First-principles data

formula	space group	case	method	remark	result	experimental value
Al2AgNaS4	C2/m, no. 12	at 1 GPa	DFT-PBEsol	-	lattice constant a 14.23 Å; cell parameter along the b axis 3.491 Å; cell length c 6.032 Å; theoretical density 3.796 g/cm^3; mean NN distance 2.487 Å; average nearest-neighbor distance at the 6-coordinate Al site 2.417 Å	-
fcc copper	-	-	DFT (r2SCAN)	-	elastic constant C44 90.21 GPa; Poisson's ratio (Hill) 0.344; vL (polycrystal) 5.109 km s⁻¹; aggregate shear-wave velocity VS 2.491 km s⁻¹; θD from the mean sound velocity 368.4 K	C44 75.7 GPa (fcc), Poisson's ratio 0.33 (fcc, polycrystal), longitudinal speed of sound 4.7 km/s (polycrystal, 293 K), transverse speed of sound 2.325 km/s (polycrystal, 295 K), Debye temperature 315 K (3-layer polytype, calorimetric, Debye curve fitted where Cm = half of 3R)
MoSnTeO8	P3m1, no. 156	-	PBE+D3(BJ)	-	average volume per atom 16.4 Å3/atom	-
Ni3CdCs4F12	R-3m, no. 166	-	PET-OMat-S+D3(BJ) (machine-learned potential)	-	average volume per atom 17.0 Å3/atom	volume 16.70 Å³/atom (diffraction)
VSn2AlO8	I-4, no. 82	-	PET-MAD-S 1.6 (machine-learned potential)	-	elastic constant C11 385.0 GPa; elastic constant C12 180.6 GPa; elastic constant C13 124.6 GPa; elastic constant C33 233.6 GPa; elastic constant C44 19.06 GPa	-
Bi2FeS4	Pnma, no. 62	at 3 GPa	RPBE	doubtful	computed Eg 0.22 eV	-
Sn2SSe	Pmn21, no. 31	biaxially strained by +2% in the (010) plane	GLLB-SC	-	computed Eg 1.56 eV	-
PbTiO2S	Amm2	at 4 GPa	DFT-PBE	-	computed Eg 1.11 eV	-
boron nitride	F-43m, no. 216	-	HSE03	-	computed minimum direct energy gap 10.32 eV	BN (hexagonal (layered), P63/mmc): smallest direct gap 6.42 eV (film, 300 K, photocurrent excitation spectroscopy)
Zr4CAs4	I4/mmm, no. 139	at 1 GPa	DFT-PBE	-	computed Eg 0.00 eV	-
MgPbSe2	R-3m, no. 166	at 1 GPa	MACE-MPA-0 (machine-learned potential)	-	average volume per atom 25.0 Å3/atom	-
Ti4SiC	Imma, no. 74	-	DFT (r2SCAN)	-	density of electronic states g(E) within roughly 0.4 eV on either side of the Fermi level 0.733 states/eV per atom	-
KSbO2S	P4mm, no. 99	-	PET-OMat-S (machine-learned potential)	-	average volume per atom 19.5 Å3/atom	-
TiMoN2	P-6m2	+1.5% uniaxial strain along [0001]	DFT-PBEsol	-	density of electronic states g(E) within roughly 0.2 eV on either side of the Fermi level 0.443 states/eV per atom	-
magnesium metagermanate ilmenite	-	-	rigid-ion Morse (force field)	-	shear modulus (VRH average) 91.36 GPa; aggregate Young's modulus Y (VRH) 235.9 GPa; elastic constant C11 379.0 GPa; elastic constant C12 145.8 GPa; elastic constant C13 89.96 GPa; elastic constant C33 304.4 GPa	-
sodium hexafluoroarsenate	Fm-3m, no. 225	-	DFT-PBEsol	doubtful	effective mass of electrons 0.92 mₑ	-
Mo3W	Pmma, no. 51	uniaxially strained by +1.2% along [001]	DFT-PBEsol	-	lattice constant a 3.129 Å; cell parameter along the b axis 4.411 Å; cell length c 8.978 Å; theoretical density 12.64 g/cm^3; mean NN distance 2.704 Å; shortest W–neighbor distance in the first coordination shell 2.704 Å	-
TiO2	P3221	+1.6% biaxial strain in the (0001) plane	rev-vdW-DF2	without LO-TO splitting	maximum zone-center phonon frequency (no LO-TO splitting) 950 1/cm	unstrained TiO2 (rutile, P42/mnm): highest zone-centre phonon 826 cm⁻¹ (Raman-active B2g mode)
GaIn3Te2Se2	-	free-standing 2D crystal, εyy = +2%, other strain components zero, y in-plane and ⊥ shortest lattice vector	DFT-PBEsol	-	VBM depth below vacuum 5.63 eV	-
Pb2Zn2SeSTe2	P3m1	-	HSE06@PBE	-	computed Eg 1.05 eV	-
Rh2Ru3	C2/m, no. 12	applied [001]–[010] shear of +6.75%	DFT-PBE	-	computed Eg 0.00 eV	-
GaSc2AlN4	P2/m	-	DFT-PBE	doubtful	total (electronic + ionic) dielectric constant 41.8	-
AlInSb2	P3m1, no. 156	-	HSE06@PBE	-	computed Eg 1.12 eV	-
Ti4Si3Ge	P2/m, no. 10	-	DFT-PBEsol	-	density of electronic states g(E) within roughly 0.2 eV on either side of the Fermi level 0.538 states/eV per atom	-